Q: What does r2SCAN meta-GGA give for Ba3AlSnF5 (P63mc)?
A: The average volume per atom is 22.6 Å³ per atom.

Q: What does r2SCAN meta-GGA give for Pt$_3$Rb$_2$S$_4$ (Fmmm)?
A: The average volume per atom is 25.4 Å³ per atom.
Measurements on Pt3Rb2S4 (Fmmm) find a volume of 25.59 Å³/atom (diffraction).

Task: estimate the r²SCAN+rVV10 result for lead diselenide (I4/mcm).
Answer: average volume per atom 26.8 Å³ per atom

Q: What does r2SCAN meta-GGA give for ZrCuSn (Pnma)?
A: The average volume per atom is 18.6 Å³ per atom.

Task: estimate the r2SCAN meta-GGA result for NiAs-type VP (P63/mmc) (no spin).
Answer: average volume per atom 13.3 Å³ per atom
Experimentally, VP (P63/mmc) has a volume of 13.62 Å³/atom (diffraction).

Q: What does r²SCAN+rVV10 give for AsS$_3$Tl$_3$ (R3m)?
A: The average volume per atom is 26.4 Å³ per atom.
Measurements on AsS3Tl3 (R3m) find a volume of 26.41 Å³/atom (diffraction).

Q: What does HSE06 hybrid DFT give for C$_3$CaK$_4$N$_6$ (R$\bar{3}$m)?
A: The average volume per atom is 16.7 Å³ per atom.

Task: estimate the r²SCAN+rVV10 result for D022-Ga$_3$Ti.
Answer: average volume per atom 15.3 Å³ per atom
In the lab, Ga3Ti (I4/mmm) shows a volume of 15.67 Å³/atom (diffraction).

Task: estimate the rev-vdW-DF2 result for ordered AlSe$_{0.5}$S$_{0.5}$ (R3m).
Answer: average volume per atom 23.4 Å³ per atom

Task: estimate the r2SCAN meta-GGA result for CuMg$_2$Sb$_2$ (I$\bar{4}$2d).
Answer: average volume per atom 22.4 Å³ per atom

Q: What does r²SCAN+D4 give for ClO$_2$SbZn (Cmcm)?
A: The average volume per atom is 21.3 Å³ per atom.

Task: estimate the r²SCAN+rVV10 result for BaAc2Pd3 (Cmcm).
Answer: average volume per atom 28.5 Å³ per atom

Task: estimate the r2SCAN meta-GGA result for CoIrP (P4/nmm).
Answer: average volume per atom 12.8 Å³ per atom

Task: estimate the r²SCAN+rVV10 result for O$_{20}$Pb$_2$SnTi$_7$ (Cmm2).
Answer: average volume per atom 11.2 Å³ per atom

Q: What does r²SCAN+rVV10 give for NaCl-type lanthanum monoxide?
A: The average volume per atom is 16.9 Å³ per atom.

Q: What does HSE06+D3 give for BaI$_4$Sn (C2/m)?
A: The average volume per atom is 43.6 Å³ per atom.